PBEsol predicts that NaNbS2 [P63/mmc] (-1.5% uniaxial strain along [0001], other dimensions held) has an electron effective mass of 0.55 m_e.
PBEsol gives MgO [Fm-3m] (at 1.5 GPa) a lattice constant a of 4.203 Å, a density of 3.605 g/cm³, a mean distance to the nearest neighbour of 2.102 Å, a shortest distance from Mg to its first shell of neighbours of 2.102 Å, a longest distance from Mg to its first shell of neighbours of 2.102 Å and a change in volume of -0.932 %. Experiment gives MgO (fcc, Fm-3m) at ambient pressure a = 4.2 Å. Experiment gives MgO (periclase, Fm-3m) at ambient pressure a density of 3583 kg/m³.
rSCAN predicts that delafossite AgRhO2 [R-3m] has an electron effective mass of 0.46 m_e.
PET-OMAD-S (machine-learned potential) predicts that rhombohedral ZrTa2B6 [R-3m] has a bulk modulus of 258 GPa.
PBEsol predicts that zinc-blende cadmium sulfide has a mean lattice thermal conductivity at 300 K with a single isotope of each element of 16.52 W/(m K).
PBE gives fcc lithium a highest zone-centre vibration of the computed cell of 344.4 cm⁻¹ and a Poisson's ratio (Hill average) of 0.319. In experiments on Li (bcc, Im-3m), the Poisson's ratio is 0.36.
GW (G0W0 from PBE) predicts that trigonal ScAlN2 [P3m1] has a calculated band gap of 4.25 eV.
PET-OMAD-S (machine-learned potential) predicts that ScYN2 [R3m] has a formation energy of -1.62 eV/atom.
r²SCAN gives Ti2TaC3 [P-3m1] a formation energy of -0.99 eV/atom.
PBE gives hexagonal MgBe7 [P-6m2] a bulk modulus of 99 GPa.
PBEsol predicts that cubic Zn2Pb [Fm-3m] has a lowest optical phonon at the zone centre (negative if imaginary) of 97.63 cm⁻¹.
PBEsol+SOC gives D022 TaGa3 (ε_biax = -1.2% in the (001) plane) a calculated band gap of 0.00 eV.
PBEsol gives hcp Tc [P63/mmc] a volume of 14.0 Å³/atom. Experiment gives it a volume of 14.30 Å³/atom (diffraction).
GW (G0W0 from PBE) predicts that ScInAlN3 [P3m1] has a calculated smallest direct gap of 3.475 eV.
PBEsol gives tetragonal HfZr2C3 [I4/mmm] a density of states within about 0.2 eV of the Fermi level of 0.142 states/eV per atom, a Drude plasma energy (mean over directions) of 3.047 eV, a Drude plasma energy (in the basal plane) of 3.041 eV, a Drude plasma energy (along c) of 3.060 eV, a resistivity times mean free path, ρλ (mean over directions) of 33.78 10⁻¹⁶ Ω m² and a resistivity times mean free path, ρλ (in the basal plane) of 33.98 10⁻¹⁶ Ω m².
MS2 predicts that cubic Zr3TiC4 [Pm-3m] has a density of states within about 0.4 eV of the Fermi level of 0.148 states/eV per atom.